Computed values

TPSS gives CdSnO3 [C2/m] (+2.4% uniaxial strain along [010], other dimensions held) (remark: doubtful) a hole eff. mass (directional harmonic avg.) of 2.384 mₑ.

DFT (r2SCAN) predicts that LuGe2 [Cmmm] (+1% biaxial strain in the (100) plane) has a mean atomic volume of 20.3 Å³ per atom.

DFT-PBEsol predicts that BaCaSn2O6 [P4/mmm] has an enthalpy of formation of -2.25 eV atom⁻¹.

SevenNet-l3i5 (machine-learned potential) predicts that Mn1 Pt1 Sb1 [I-4m2, tetragonal] (remark: not the ground state; doubtful) has a polycrystalline shear modulus in the Voigt-Reuss-Hill approximation of 21.19 GPa, a modulus of elasticity (Hill average) of 59.67 GPa, a maximum phonon frequency at Γ (simulation cell) of 204.6 cm^-1, a νH of 0.408, a longitudinal acoustic velocity (polycrystalline average) of 3.657 km s⁻¹ and a transverse acoustic velocity vT in polycrystalline form of 1.441 km s⁻¹.

r2SCAN0 predicts that O4 Si1 Ti1 [Cmmm, orthorhombic] (uniaxial strain ε = -0.75% along [100]) has a calculated direct band gap of 3.750 eV.

PET-OMat-S (machine-learned potential) predicts that GdPt2 [Fd-3m] has a mean atomic volume of 19.2 Å³ per atom. Experimentally, it has a volume of 18.54 Å³/atom (diffraction).

DFT-PBEsol gives Hf5 In1 N6 [C2/m, monoclinic] an enthalpy of formation of -1.52 eV atom⁻¹.

DFT-PBE predicts that Au1 Br6 Cs2 In1 [Fm-3m, cubic] (remark: doubtful) has a lowest zone-center optical phonon frequency (negative if imaginary) of -36.09 cm^-1.

DFT-PBE gives a 2D sheet of ordered Hf0.5Zr0.5Se3 (+3% equibiaxial in-plane strain) (remark: doubtful) an ionization potential of 5.30 eV.

MACE-MPA-0 (machine-learned potential) predicts that Ag1 Au1 Br2 [R3m, rhombohedral] has a mean atomic volume of 31.2 Å³ per atom.

DFT-PBE gives Mo2 N4 Nb1 Zr1 [P2/m, monoclinic] (under biaxial strain of +1.5% in the (001) plane) a calculated bandgap energy of 0.00 eV.

DFT (LDA) predicts that WAs2O7 [P21/c] (+1.6% biaxial strain in the (010) plane) has a strain energy of 2.181 meV/atom and a mean in-plane stress σ∥ (positive = tensile) of 1.604 GPa.

DFT-PBE predicts that Al3 As1 N2 [P3m1, trigonal] has a density ρ of 3.656 g/cm^3, a mean distance to the closest neighbouring atom of 1.997 Å, a cell parameter a of 3.321 Å, a c-axis lattice parameter of 8.746 Å and a mean bond length between the N site and its 4 nearest neighbours of 1.971 Å.

revPBE predicts that B3 TiC has a calculated direct band gap of 0.480 eV.

LDA (VWN) gives Co1 Mn1 Pd1 Pt1 [Pmmm, orthorhombic] (remark: not the ground state) a DOS near EF (about ±0.2 eV) of 1.321 states/eV per atom, an average band velocity magnitude at EF of 2.638 10⁵ m/s, a spin polarization near the Fermi level of -27.57 % and a largest on-site spin moment of 3.431 Bohr magnetons.

SevenNet-0 (machine-learned potential) gives Hg1 Mg2 Se1 Te2 [P3m1, trigonal] an enthalpy of formation of -0.72 eV atom⁻¹.